Computed values

LaInTe₂ [R3m] / vdW-DF / atomic volume 41.5 A^3/atom
CaNiGeSi₂ [I4mm] / r2SCAN meta-GGA / atomic volume 16.6 A^3/atom
Mo₆Sn₂O [Fm3̄m] / HSE06 hybrid DFT / atomic volume 15.3 A^3/atom
Ag3Al5 [Cmm2] / SOGGA / atomic volume 16.1 A^3/atom
GeSi7 [Cm], -2.4% biaxial strain in the (001) plane / PET-OMAD-S (machine-learned potential) / atomic volume 19.7 A^3/atom
Zr₃TiTa₄Si₄ [I4mm] / PET-OMat-S (machine-learned potential) / atomic volume 17.9 A^3/atom
Zr₅Ru₃ [P4/mmm], uniaxial strain ∥ [110]: -0.75% / GGA-PBEsol / atomic volume 18.0 A^3/atom
HfIrRh₂ [P4/mmm] / PET-OMAD-S (machine-learned potential) / atomic volume 14.9 A^3/atom
Ca₂PdN₂ [I4/mmm] / r2SCAN-L / atomic volume 15.8 A^3/atom
SrInSn [P6₃mc] / r2SCAN+rVV10+SOC / atomic volume 29.7 A^3/atom
elpasolite K₂LiAlH₆, at 4.5 GPa / PET-OMat-S (machine-learned potential) / atomic volume 10.6 A^3/atom
BaSrNBr [R3m] / LAK / atomic volume 27.2 A^3/atom
1T-TaS₂, +2.4% (0001) biaxial strain / rVV10 / atomic volume 20.6 A^3/atom [observed: unstrained TaS2 (Fmm2): volume 35.06 Å³/atom (diffraction)]
Rb₂NiO₂ [I4/mmm] / GGA-PBEsol / atomic volume 22.1 A^3/atom [observed: volume 22.82 Å³/atom (diffraction)]
Y₂Zn₆Ga [P3̄m1] / PET-MAD-S 1.6 (machine-learned potential) / atomic volume 17.7 A^3/atom
chalcopyrite CuInSe2 [I-42d] / r2SCAN0 / atomic volume 24.4 A^3/atom [observed: volume 24.24 Å³/atom (diffraction)]
AuPt [Pmmn] / r2SCAN+SOC / atomic volume 16.3 A^3/atom
NbWMo [P3m1] / SevenNet-l3i5 (machine-learned potential) / atomic volume 16.7 A^3/atom
Na4H4TeS3 [Cm] / r2SCAN meta-GGA / atomic volume 18.2 A^3/atom
PbTe [P63/mmc] / r2SCAN meta-GGA / atomic volume 35.4 A^3/atom [observed: PbTe (Fm-3m): volume 33.60 Å³/atom (diffraction)]
Sc₂AgAl [P4/mmm] / vdW-DF2 / atomic volume 20.8 A^3/atom
Heusler Co₂MnGa [Fm3̄m], uniaxial strain ∥ [111]: +4.5% / PET-OMat-S (machine-learned potential) / atomic volume 11.8 A^3/atom
NiB [Cmcm] / r2SCAN+rVV10+SOC / atomic volume 7.9 A^3/atom [observed: volume 8.02 Å³/atom (diffraction)]
Na₂Ti₂O₅ [C2/m] / LDA+U / atomic volume 13.1 A^3/atom
K₄CdAs₂ [R3̄m], at 2 GPa / r2SCAN meta-GGA / atomic volume 34.8 A^3/atom [observed: K4CdAs2 (R-3m) at ambient pressure: volume 38.42 Å³/atom (diffraction)]
ordered AlP₀.₈As₀.₂ [Imm2], at 8 GPa / r2SCAN meta-GGA / atomic volume 19.4 A^3/atom
SrH₂PbO₂Cl₂ [Cm] / HSE03 / atomic volume 18.3 A^3/atom
TlCdBiCl₆ [P312] / r2SCAN+SOC / atomic volume 32.2 A^3/atom
CoMoCu [P4/nmm] / GGA-PBEsol / atomic volume 12.4 A^3/atom
YPtNi [Imma] / SG4 / atomic volume 16.5 A^3/atom
Zr2Rh3Si [R-3m] / N12 / atomic volume 15.7 A^3/atom
half-Heusler HfPdSn, -2.4% (111) biaxial strain / PET-OMat-S (machine-learned potential) / atomic volume 20.8 A^3/atom [observed: unstrained HfPdSn (F-43m): volume 20.83 Å³/atom (diffraction)]